First-principles data

Crystal, Space group, Case, Method, Remark, Result, experiment
TaScLi₂, Pmm2, -0.75% uniaxial strain parallel to [100], PBE, "doubtful: the average over energy may be far from the value at the Fermi level itself, and can even change the other way", density of states within about 0.2 eV of the Fermi level 0.740 states/eV per atom, -
diamond-cubic Ge, -, -, PBEsol, -, bulk modulus 69 GPa, bulk modulus = 77 GPa (diamond cubic)
Re₂Nb₂Se₇Te, Pm, -, PBE+D3(BJ), -, volume 20.7 Å³ per atom, -
Cd3ZnSe4, P-43m, -, r2SCAN, -, shear modulus (Hill average) 18.03 GPa; Young's modulus (Hill average) 48.76 GPa; elastic constant C11 69.08 GPa; elastic constant C12 47.93 GPa; elastic constant C44 25.77 GPa, -
TiZrSSe₃, P3m1, at 3 GPa, LDA, -, density of states within about 0.2 eV of the Fermi level 0.245 states/eV per atom, -
CoSrOTe, Cmcm, -, r2SCAN, doubtful: it includes the strain energy of another functional's geometry, energy of formation -1.18 eV per atom, -
B2 YZn, Pm-3m, -1% biaxial strain in the (111) plane, PET-MAD-S 1.6 (machine-learned potential), -, "energy relative to the unstrained cell 1.694 meV/atom; mean in-plane stress, positive in tension -1.242 GPa", -
InAgNa₄H₈, Cmmm, -, WC, doubtful: it relaxed to a cell whose proportions differ from the given one's by over 8%, energy of formation 0.05 eV per atom, -
AlCl₃, R-3c, -, PBE, -, calculated smallest direct gap 3.152 eV, -
HgBa2Ca2Zn3O8, P4/mmm, +1.6% uniaxial strain along [100], PBEsol, -, calculated band gap 0.00 eV, -
Janus SnSSe, P3m1, -, optB88-vdW, -, bulk modulus 34 GPa, -
InCuCl₄, C2/m, -, LDA, -, calculated band gap 0.59 eV, -